Simulation summary

With r2SCAN, we obtain for rock-salt sodium bromide (Fm$\bar{3}$m) a hole effective mass (harmonic mean over directions) of 1.045 m_0.

With PBE, we obtain for Hf$_{3}$ZrO$_{8}$ (P$\bar{4}$m2) ((100) in-plane biaxial strain of -1.5%) a c of 10.34 angstrom, a ρ$_{calc}$ of 9.341 g cm⁻³, a mean distance to the closest neighbouring atom of 2.075 angstrom, a minimum distance from O to its nearest neighbors of 2.065 angstrom, a maximum first-shell bond length around oxygen of 2.096 angstrom and a strain perpendicular to the (100) plane of 1.204 %.

Calculations on Ge3SiO8 (Cmmm) with MACE-MPA-0 (machine-learned potential) yield a heat of formation of -2.03 eV/atom.

Calculations on MgCdTe2 (R3m) (on the lattice of MgZnTe2) with PBEsol (remark: without LO-TO splitting) yield a highest optical phonon frequency at Γ of 288 cm^-1.

Calculations on GaAl2AsSb2 (P3m1) (-2.25% biaxial strain in the (0001) plane) with PBEsol yield a lowest optical-branch frequency at the BZ center (negative for an imaginary mode) of 40.87 cm^-1.

With LDA, we obtain for Au$_{2}$CuInSn$_{4}$ (P2/m) a near-Fermi-level density of states (DOS, window half-width ≈ 0.2 eV) of 0.419 states/eV per atom.

With PBE, we obtain for tungsten monocarbide (P6$_{3}$mc) ((0001) in-plane biaxial strain of +2%) a computed electronic band gap of 0.00 eV. In experiments on unstrained WC (P-6m2), the band gap is 0 eV (a metal, no gap).

Calculations on a freestanding sheet of TlGaSSe with WC (remark: doubtful) yield an electron affinity χ of 5.32 eV.

With MACE-MPA-0+D3(BJ) (machine-learned potential), we obtain for bronze-phase titanium(IV) oxide a V/N of 12.1 Å³/atom. As measured, TiO2 (P42/mnm) has a volume of 10.39 Å³/atom (diffraction).

Calculations on InAl3P4 (Pm) with r2SCAN yield a ρ$_{calc}$ of 3.062 g cm⁻³, a mean distance to the closest neighbouring atom of 2.384 angstrom, an a of 6.469 angstrom, a lattice parameter b of 3.931 angstrom, a c of 6.818 angstrom and a β (conventional cell) of 90.06 °.

Calculations on epsilon-Ag$_{3}$Sn ((010) biaxial strain, ε$_{∥}$ = +2.4%, ε$_{⊥}$ = 0) with PBEsol yield a near-Fermi-level density of states (DOS, window half-width ≈ 0.2 eV) of 0.290 states/eV per atom.

Calculations on wurtzite LiBr (P63mc) with PBE0 yield a computed electronic band gap of 6.91 eV. Measurements on LiBr (rock salt, Fm-3m) find a band gap of 7.6 eV (mostly low-temperature values).

With LDA, we obtain for a freestanding sheet of Tl$_{2}$ClI a computed lowest direct bandgap of 1.836 eV.

Calculations on In$_{4}$SbP$_{3}$ (P$\bar{4}$3m) with r2SCAN yield a V/N of 27.9 Å³/atom.

With PET-MAD-S 1.6 (machine-learned potential), we obtain for Ga$_{2}$NP (P3m1) (+2.4% [0001] uniaxial strain) (remark: without LO-TO splitting) a highest optical phonon frequency at Γ of 557 cm^-1.

With HSE06@PBE, we obtain for zinc-blende ZnS (F$\bar{4}$3m) (uniaxial [111] strain of +1.5%, laterally clamped) a computed lowest direct bandgap of 3.288 eV. As measured, unstrained ZnS (zincblende, F-43m) has a band gap of 3.66 eV (300 K).

With PBE, we obtain for Mn$_{7}$FeNi$_{8}$ (Fmmm) (+1% [100] uniaxial strain) an a of 5.725 angstrom, a lattice parameter b of 11.38 angstrom, a c of 12.13 angstrom, a ρ$_{calc}$ of 7.647 g cm⁻³, a mean distance to the closest neighbouring atom of 2.509 angstrom and a minimum distance from Ni to its nearest neighbors of 2.499 angstrom.

With SevenNet-l3i5 (machine-learned potential), we obtain for zinc monoxide (P4$_{2}$/mnm) (remark: without LO-TO splitting) a highest optical phonon frequency at Γ of 542 cm^-1. In the lab, ZnO (P63mc) shows a highest zone-centre phonon of 552 cm⁻¹ (the silent B1 mode, at 10 K, by inelastic neutron scattering, on a single crystal).

With PBE, we obtain for Sn2PbSi (P3m1) (at 4.5 GPa) a V/N of 30.6 Å³/atom.

Calculations on Sr$_{2}$HfSnO$_{6}$ (P4/mmm) (constrained to the Sr$_{2}$TiSnO$_{6}$ lattice) with PBE yield a computed electronic band gap of 3.78 eV.

Calculations on alpha-gallium mononitride with PBE yield an a of 3.217 angstrom, a c of 5.242 angstrom, a ρ$_{calc}$ of 5.918 g cm⁻³, a mean distance to the closest neighbouring atom of 1.967 angstrom, a minimum distance from Ga to its nearest neighbors of 1.967 angstrom and a maximum first-shell bond length around gallium of 1.975 angstrom. Experiment gives it a = 3.189, c = 5.185 Å (hexagonal) and a density of 6.1 g/cm³ (298 K).

Calculations on Sn$_{3}$SSe$_{5}$ (R3) with WC yield a hole effective mass (harmonic mean over directions) of 0.580 m_0.

Calculations on HgZn$_{3}$S$_{4}$ (P3m1) ([1$\bar{1}$00]–[11$\bar{2}$0] shear strain: +2.25%) with WC yield a hole effective mass (harmonic mean over directions) of 0.505 m_0.

Calculations on NiFe (R$\bar{3}$m) with PBE yield an a of 2.516 angstrom, a c of 12.39 angstrom, a ρ$_{calc}$ of 8.399 g cm⁻³, a mean distance to the closest neighbouring atom of 2.516 angstrom, a minimum distance from Fe to its nearest neighbors of 2.516 angstrom and a maximum first-shell bond length around iron of 2.525 angstrom. When NiFe (tetrataenite, P4/mmm) is measured, the density is 8.275 g/cm³ (calculated from cell).

Calculations on CrWN$_{2}$ (P$\bar{6}$m2) ((0001) in-plane biaxial strain of -1%) with PET-OMat-S (machine-learned potential) yield a V/N of 9.4 Å³/atom.

Calculations on InGaPAs (Pmm2) (+1% biaxial strain in the (100) plane) with PBE yield an elastic strain energy of 1.751 meV per atom and an average in-plane stress (tensile positive) of 1.159 GPa.

Calculations on InGaNAs (P3m1) with TPSS (remark: doubtful) yield a mean Fermi speed of 4.788 10⁵ m/s.

With LDA, we obtain for CuWS$_{4}$ (P$\bar{1}$) a V/N of 17.8 Å³/atom.

With PBEsol, we obtain for Co2Si (P63/mmc) a ρ$_{calc}$ of 7.836 g cm⁻³, a mean distance to the closest neighbouring atom of 2.285 angstrom, an a of 3.847 angstrom, a c of 4.826 angstrom and an average first-shell bond length around the Co site of 2.472 angstrom. As measured, Co2Si (α (orthorhombic), Pnma) has a density of 7.42 g/cm³.

Calculations on SrHgCl$_{3}$ (R3c) with PBEsol yield a V/N of 30.2 Å³/atom.

With rigid-ion Morse (force field), we obtain for MgZn$_{4}$O$_{5}$ (C2/m) ((001) in-plane biaxial strain of -1%) an elastic strain energy of 2.178 meV per atom and an average in-plane stress (tensile positive) of -3.884 GPa.

Calculations on La$_{2}$FeSnS$_{6}$ (Fm$\bar{3}$m) with HSEsol yield a largest atomic spin magnetic moment of 3.456 Bohr magnetons.